Computed values

crystal & space group & case & lab value & theory & remark & highest-frequency Γ mode without LO–TO splitting [cm^-1] \\
\hline
rhombohedral Sn$_2$Pb$_3$CGe$_4$ & #160 & - & - & PET-MAD-S 1.6 (machine-learned potential) & without LO-TO splitting & 538 \\
Bh CoPt & - & - & - & MACE-MPA-0 (machine-learned potential) & without LO-TO splitting & 227 \\
trigonal TiSiC$_2$ & #156 & at 12 GPa & - & DFT (PBE) & without LO-TO splitting & 848 \\
ScTaO4 & C2/c & - & - & DFT (PBEsol) & without LO-TO splitting & 804 \\
PtO & P42/mmc & - & highest zone-centre phonon = 657 cm⁻¹ (B1g, highest of Raman-active modes only, Raman scattering) & DFT (PBEsol) & without LO-TO splitting & 629 \\
cubic ordered InAs$_{0.25}$Sb$_{0.75}$ & #215 & - & - & DFT (PBEsol) & without LO-TO splitting & 191 \\
monoclinic ordered W$_{0.25}$Mo$_{0.75}$S$_{1.25}$Se$_{0.75}$ & #6 & +4.5% shear strain between [010] and [001] & - & GFN1-xTB (tight binding) & doubtful: it relaxed to a cell whose proportions differ from the given one's by over 8%; without LO-TO splitting & 404 \\
β-carborundum & - & at 10 GPa & SiC (3C (zinc blende), F-43m) at ambient pressure: highest zone-centre phonon = 797.5 cm⁻¹ (292 K, FTIR reflectance) & PW91 & without LO-TO splitting & 813 \\
low cristobalite (silicon(IV) oxide) & - & - & highest zone-centre phonon = 1196 cm⁻¹ (powder, infrared spectroscopy) & DFT (PBE) & without LO-TO splitting & 1173 \\
Cu6GaSi & Pmm2 & - & - & PET-OMAD-S (machine-learned potential) & without LO-TO splitting & 283 \\
carbon & - & 2D form & - & DFT (PBEsol) & without LO-TO splitting & 1590 \\
delafossite CuAlO2 & R-3m & -2.4% biaxial strain in the (0001) plane & unstrained CuAlO2 (delafossite 3R, R-3m): highest zone-centre phonon = 773 cm⁻¹ (powder, 300 K, Raman spectroscopy) & DFT (PBE) & without LO-TO splitting & 746 \\